According to optB88-vdW, InTe [R-3m] has a calculated electronic band gap of 0.17 eV. In experiments on InTe (tetragonal TlSe-type, I4/mcm), the band gap is 0.4 eV (77 K, scanning tunnelling spectroscopy).
At the MVS level, Cd2Mg2SeTe3 [Fmm2] shows a directional harmonic mean hole mass ⟨1/mh*⟩⁻¹ of 0.449 m_0.
At the DFT (r2SCAN) level, Cu3O [P6322] shows a lowest Γ-point phonon frequency excluding acoustic modes (imaginary reported as negative) of 75.38 1/cm.
At the DFT (r2SCAN) level, AlAuTi [F-43m] (remark: without LO-TO splitting) shows an ω_max(Γ) of 277 1/cm.
According to GW (G₀W₀@r2SCAN), AgHfO5V [C2/c] has a calculated direct band gap of 4.198 eV.
According to DFT-LDA, ordered GaSe0.5S0.5 [P3m1] (+1.5% uniaxial strain along [1-100]) has a V/N of 22.3 A^3/atom.
At the r2SCAN+D3(BJ) level, NbS2H [R3m] shows a ΔEf of -1.05 eV/atom.
According to rev-vdW-DF2, AuB [I4/mmm] (on the lattice of PtB) has an electronic density of states near the Fermi level (within about 0.2 eV) of 0.434 states/eV per atom and a mean magnitude of the group velocity on the Fermi surface of 6.792 10⁵ m/s.